PtPbSe4, freestanding sheet; HSE06; theoretical direct gap E_g,dir 0.885 eV
WO2Cl2 (Pmc2_1), uniaxial [100] strain of -3%, laterally clamped; LDA; theoretical direct gap E_g,dir 1.675 eV [measured: unstrained WO2Cl2 (Cc): band gap 2.8 eV (UV-vis diffuse reflectance)]
GeHf3O8 (C2); LDA; theoretical direct gap E_g,dir 4.485 eV
TaAlO4 (Cmmm); PBE0@PBE; theoretical direct gap E_g,dir 4.455 eV